Simulation summary

With optB86b-vdW, we obtain for MgHf2Sn (P4/mmm) a volume of 21.0 Å³/atom. Calculations on Ti2CAs (R3m) with rVV10 yield a volume of 13.7 Å³/atom. With PBEsol, we obtain for tetragonal Sr4PbS5 (I4/m) a volume of 26.4 Å³/atom. With HSEsol+SOC, we obtain for cubic Mg6Bi2N (Fm-3m) a volume of 20.1 Å³/atom. Calculations on monoclinic SrCaO4 (C2) (+3% (001) biaxial strain) with r2SCAN-L yield a volume of 14.4 Å³/atom. Calculations on tetragonal CoNiGa2 (P4/mmm) with OFR2 yield a volume of 11.6 Å³/atom. Calculations on Ta2Ge (I4/mmm) with BEEF-vdW yield a volume of 17.3 Å³/atom. Calculations on LiInSe2 (R-3m) with PBEsol yield a volume of 21.1 Å³/atom. Calculations on tetragonal Zn2CdHgSe4 (I-42m) with r2SCAN yield a volume of 25.8 Å³/atom. With PBEsol, we obtain for B7N5P2 (I-4m2) (at 10 GPa) a volume of 7.1 Å³/atom. Calculations on rhombohedral Zr2AuC (R-3m) with r2SCAN yield a volume of 17.1 Å³/atom. With r2SCAN, we obtain for hexagonal NbV3Au3 (P6mm) (remark: not the ground state; doubtful) a volume of 16.3 Å³/atom. As measured, unstrained V2O3 (R-3c) has a volume of 9.91 Å³/atom (diffraction). With HSE06, we obtain for corundum-type V2O3 (R-3c) (+0.8% uniaxial strain along [0001]) a volume of 10.1 Å³/atom. With AM05+SOC, we obtain for tetragonal Mg4ScAg (P4/mmm) a volume of 21.0 Å³/atom. With PBEsol, we obtain for tetragonal Lu3O4Br (P4/mmm) a volume of 15.9 Å³/atom. With rev-vdW-DF2, we obtain for rhombohedral GaMg2Ge (R3m) a volume of 21.5 Å³/atom. With optB88-vdW, we obtain for TiIrGe (P-6m2) (+1.5% uniaxial strain along [0001]) a volume of 15.5 Å³/atom. With rVV10, we obtain for hexagonal LaInAl (P63/mmc) a volume of 26.6 Å³/atom. With MACE-MPA-0 (machine-learned potential), we obtain for tetragonal YCuMnGe2 (I-4m2) (+0.75% uniaxial strain parallel to [110]) a volume of 17.6 Å³/atom. With r2SCAN, we obtain for cubic CaFeO3 a volume of 10.5 Å³/atom. With GAM, we obtain for trigonal La3YS6 (P3m1) (-1.5% (11-20) biaxial strain) a volume of 26.5 Å³/atom. With HSE06+D3(BJ), we obtain for HfPtSe3Te (P3m1) (+0.75% biaxial strain in the (0001) plane) a volume of 23.2 Å³/atom. With HSE06, we obtain for tetragonal Sr2Cr3As2O2 (I-4m2) (-1% (001) biaxial strain) a volume of 17.1 Å³/atom. With SevenNet-0 (machine-learned potential), we obtain for monoclinic Sr3Ca3Pt3Ag2Au (C2) a volume of 26.8 Å³/atom.